Calculated properties

PBEsol predicts that layered perovskite Sr2VO4 (ε_biax = +1% in the (001) plane) has a volume per atom of 13.0 Å³/atom. Experiment gives unstrained Sr2VO4 (I4/mmm) a volume of 13.22 Å³/atom (diffraction).
optB86b-vdW predicts that Mg2ZnS2Se (Cmc21) has a computed bandgap of 2.69 eV.
r2SCAN gives monoclinic In2AlGaS4 (Cm, No. 8) (ε_biax = +0.5% in the (010) plane) a volume per atom of 24.2 Å³/atom.
r²SCAN+D3(BJ) gives monoclinic TaNbCS2 (C2/m, No. 12) a lowest ω_opt(Γ) (< 0 if imaginary) of 104.8 cm-1.
r²SCAN+rVV10 gives tetragonal Y2MoO6 (I-42m, No. 121) (using the Lu2MoO6 cell parameters) a computed bandgap of 4.02 eV.
LAK predicts that NaLaIn2Cl6 (R3) has an orientationally averaged effective hole mass (harmonic average) of 3.282 m_e.
r2SCAN gives KNaLiP (R3m) a volume per atom of 26.3 Å³/atom.
PET-OMAD-S (machine-learned potential) gives monoclinic Sr2La2Ag2Se5S (C2/m, No. 12) a volume per atom of 26.8 Å³/atom.
HSE06 predicts that Li2ReBr4Cl2 (P-1) (remark: not the ground state) has a computed bandgap of 2.51 eV.
PBEsol predicts that KNbO3 (P4mm) (remark: doubtful: two programs disagree under PBEsol) has a lowest ω_opt(Γ) (< 0 if imaginary) of -112.6 cm-1.
HSE06 predicts that Sr2LuWO6 (C2/m) (+4.5% shear strain between [100] and [010]) has a computed bandgap of 0.00 eV.
Stillinger-Weber (force field) gives wurtzite CdS (-1.5% [1-100] uniaxial strain, lateral dimensions fixed) an elastic strain energy of 2.110 meV/atom and a uniaxial stress (tension positive) of -1.857 GPa.